First-principles data

Q: What does r2SCAN+rVV10 give for Sn2HfSiO8 (space group P2)?
A: The volume is 10.8 Å³/atom.

In the lab, AlAs (F-43m) shows a volume of 22.67 Å³/atom (diffraction).
Task: estimate the GGA-PBEsol result for wurtzite aluminium arsenide (space group P6_3mc).
Answer: volume 22.8 Å³/atom

Task: estimate the GGA-PBE result for BaSrHfZrO6 (space group P2/m) (at 4 gigapascals).
Answer: volume 14.2 Å³/atom

As measured, Pt (Fm-3m) has a volume of 15.08 Å³/atom (diffraction).
Task: estimate the LDA result for platinum.
Answer: volume 14.7 Å³/atom

Q: What does Stillinger-Weber (force field) give for Cd2Hg2SeSTe2 (space group Pmm2) (-1.5% (010) biaxial strain)?
A: The volume is 29.4 Å³/atom.

In experiments on Ag (Fm-3m), the volume is 16.87 Å³/atom (diffraction).
Task: estimate the GGA-PBEsol result for elemental silver (remark: doubtful).
Answer: volume 16.6 Å³/atom

Q: What does rev-vdW-DF2 give for NbWSe2Te2 (space group P-6m2)?
A: The volume is 23.5 Å³/atom.

In the lab, NbC (Fm-3m) shows a volume of 11.16 Å³/atom (diffraction).
Q: What does GGA-PBE give for rock-salt niobium(IV) carbide (space group Fm-3m)?
A: The volume is 11.3 Å³/atom.

Task: estimate the revPBE result for Pb2SnNbO6 (space group P4/mmm) (at 9 gigapascals).
Answer: volume 13.7 Å³/atom

Q: What does revPBE give for Ti3HfCP3 (space group R3m) (uniaxial [0001] strain of -1.5%)?
A: The volume is 14.9 Å³/atom.

Task: estimate the GGA-PBE result for ordered In0.375Ga0.625As (space group P3m1).
Answer: volume 26.0 Å³/atom

Experimentally, Sb (R-3m) has a volume of 30.21 Å³/atom (299 K, diffraction).
Q: What does PBE+D3(BJ) give for bcc elemental antimony?
A: The volume is 26.6 Å³/atom.